Calculated properties

compound & symmetry & system & theory & remark & result & measured \\
\hline
orthorhombic VW$_{3}$ & Immm, #71 & (010) in-plane biaxial strain of -0.8% & r2SCAN meta-GGA & - & density of states within about 0.2 eV of the Fermi level 0.378 states/eV per atom; mean Fermi velocity 7.151 10⁵ m/s; energy relative to the unstrained cell 3.062 meV/atom; mean in-plane stress, positive in tension -3.895 GPa & - \\
cubic lead hafnate & Pm$\bar{3}$m, #221 & - & DFT (PBEsol) & - & volume 13.9 Å³/atom & PbHfO3 (Pbam): volume = 13.97 Å³/atom (diffraction) \\
BaVCoP2 & I-4m2 & on the lattice of SrVCoP2 & r2SCAN meta-GGA & - & magnetic moment 0.41 μB/atom & - \\
orthorhombic CoIn$_{2}$ & Cmc2$_{1}$, #36 & at 7.5 GPa & r2SCAN+SOC & - & density of states within about 0.2 eV of the Fermi level 0.478 states/eV per atom & - \\
rock-salt cobalt monoxide & - & - & PBEsol+DMFT & not the ground state & largest lasting moment of a d shell in the paramagnet 2.859 μB; largest instantaneous moment of a d shell 2.883 μB & - \\
beta-quartz silicon dioxide & - & +1.6% axial strain in the [0001] direction & DFT-LDA & - & volume 13.7 Å³/atom & unstrained SiO2 (P6222): volume = 13.23 Å³/atom (diffraction) \\
C4Cl3CoO4Sn & R3 & - & r2SCAN+D3(BJ) & - & electron effective mass 2.85 m_e & - \\
C22H8S6 & P-1 & at 0.5 GPa & rVV10 & doubtful: the cell isn't fully relaxed & lowest optical phonon at the zone centre (negative if imaginary) 29.17 cm⁻¹ & - \\
tetragonal TaRuCo$_{2}$ & P4/mmm, #123 & +2.4% axial strain in the [100] direction & DFT (PBEsol) & - & calculated band gap 0.00 eV & - \\
hexagonal CsYbSe$_{2}$ & P6$_{3}$/mmc, #194 & - & PBE0 & 4f levels left out & calculated band gap 3.41 eV & - \\
hexagonal Na$_{3}$Ba$_{3}$As$_{2}$Bi & P$\bar{6}$2m, #189 & at 3 GPa & HSE06 hybrid DFT & - & electron effective mass 0.26 m_e & - \\
monoclinic AgZnAlSe$_{3}$ & Cc, #9 & - & PET-OMAD-S (machine-learned potential) & - & transverse speed of sound in a polycrystal 2.018 km/s; elastic Debye temperature 235.4 K & - \\
cubic Ca$_{6}$Bi$_{2}$O & Fm$\bar{3}$m, #225 & - & DFT (PBEsol) & - & formation energy -1.10 eV/atom & - \\
trigonal Na$_{3}$Cu$_{3}$Zn$_{2}$NiO$_{6}$ & P31m, #157 & - & DFT (PBEsol) & - & magnetic moment 0.13 μB/atom & - \\
monoclinic C$_{7}$H$_{5}$IO$_{2}$ & P2$_{1}$, #4 & - & rVV10 & - & formation energy -0.27 eV/atom & - \\
rhombohedral SrAsH & R3m, #160 & (0001) in-plane biaxial strain of -1.5% & vdW-DF-cx & - & hole mass (harmonic mean over directions) 0.235 m_e; energy relative to the unstrained cell 2.181 meV/atom; mean in-plane stress, positive in tension -1.168 GPa & - \\
trigonal ZrMo$_{4}$Se$_{10}$ & P$\bar{3}$m1, #164 & - & r2SCAN+rVV10 & - & formation energy -0.65 eV/atom & - \\
cubic Hf$_{3}$Fe & Pm$\bar{3}$n, #223 & - & r2SCAN meta-GGA & not the ground state & density 12.56 g/cm³; mean distance to the nearest neighbour 2.773 Å; lattice constant a 5.387 Å; mean distance from the Hf site to its 14 nearest neighbours 3.130 Å & - \\
tetragonal TiMo$_{5}$Ge$_{2}$ & P$\bar{4}$m2, #115 & - & DFT-LDA & - & density of states within about 0.2 eV of the Fermi level 0.479 states/eV per atom & - \\
orthorhombic HfTe$_{3}$Se & Ama2, #40 & - & HSE06 hybrid DFT & - & density of states within about 0.2 eV of the Fermi level 0.087 states/eV per atom & - \\
Al6Si5 & R-3c & +1% uniaxial strain along [0001] & r2SCAN meta-GGA & - & electron effective mass 0.24 m_e & - \\
trigonal Mo$_{2}$SnS$_{6}$ & P3m1, #156 & - & r2SCAN+D3(BJ) & doubtful: the gap is so narrow that the bands may be crossed or inverted & calculated band gap 0.13 eV & - \\
monoclinic HfZr$_{5}$N$_{5}$ & C2/m, #12 & - & DFT (PBEsol) & - & density of states within about 0.4 eV of the Fermi level 0.372 states/eV per atom & - \\
Y4PtTe3 & Cmmm & - & SevenNet-l3i5 (machine-learned potential) & - & bulk modulus 52 GPa & - \\